Calculated properties

RbInSn₂Se₆ (#193) was studied in r2SCAN+rVV10, where its volume per atom equals 32.4 A^3/atom.
Within DFT-r2SCAN, LiTl₂BiF₆ (#225) is found to have a volume per atom of 16.2 A^3/atom.
LaCu₂O₄ (#88) was studied in DFT-PBE, where its volume per atom equals 12.4 A^3/atom.
Within r2SCAN+rVV10, RbTmS₂ (#166) is found to have a volume per atom of 26.1 A^3/atom. When it is measured, the volume is 26.64 Å³/atom (293 K, diffraction).
monoclinic RhBi₂ was studied in DFT-PBE, where its volume per atom equals 25.4 A^3/atom. Measurements on it find a volume of 24.14 Å³/atom (diffraction).
HfPtSi (#11) was studied in DFT-r2SCAN, where its volume per atom equals 16.0 A^3/atom. Measurements on HfPtSi (Pnma) find a volume of 15.91 Å³/atom (diffraction).
Within DFT-r2SCAN, AgSiAsS₄ (#4) is found to have a volume per atom of 23.4 A^3/atom.
Cu₃Hg₂S₂Cl₃ (#44) was studied in r2SCAN+rVV10, where its volume per atom equals 21.6 A^3/atom.
Within DFT-r2SCAN, SrGd₆Pd₃ (#186) is found to have a volume per atom of 28.6 A^3/atom.
Within DFT-r2SCAN, Y2Pd4P3 (I-4m2) is found to have a volume per atom of 17.6 A^3/atom.
Cs2LiYBi2 (P-4m2) was studied in r2SCAN+rVV10, where its volume per atom equals 39.7 A^3/atom.
LaOBr (lanthanum oxide bromide) (#129) was studied in r2SCAN+D3, where its volume per atom equals 21.3 A^3/atom. Experiment gives LaOBr (P4/nmm) a volume of 21.31 Å³/atom (diffraction).
V2OF3 (Amm2) was studied in r2SCAN+U, where its volume per atom equals 11.7 A^3/atom.
K₂HgSnPo₄ (#121) was studied in r2SCAN+rVV10, where its volume per atom equals 35.8 A^3/atom.
La₈Ru₃I₄ (#166) was studied in DFT-PBEsol, where its volume per atom equals 31.8 A^3/atom.
OsInGa₂ (#7) was studied in DFT-r2SCAN, where its volume per atom equals 19.4 A^3/atom.
IrSi₃P₃ (#8) was studied in r2SCAN+rVV10, where its volume per atom equals 16.6 A^3/atom.
NaPtIn2 (Cmcm) was studied in DFT-r2SCAN, where its volume per atom equals 22.0 A^3/atom.
Within DFT-r2SCAN, Ag₂HgSF₂ (#63) is found to have a volume per atom of 19.0 A^3/atom.
TiSi₂O₆ (#139) was studied in DFT-r2SCAN, where its volume per atom equals 22.6 A^3/atom.
K2CuAuBr6 (I4/m) (no spin) was studied in r2SCAN+rVV10, where its volume per atom equals 29.1 A^3/atom.
Within DFT-r2SCAN, SiB₂O₅ (#174) is found to have a volume per atom of 22.6 A^3/atom.
Within r2SCAN+U, Ca₂FeMoO₆ (#14) is found to have a volume per atom of 11.5 A^3/atom. As measured, it has a volume of 11.52 Å³/atom (diffraction).
SrGa₂Se₄ (strontium selenogallate) (#66) was studied in r2SCAN+D3, where its volume per atom equals 26.5 A^3/atom.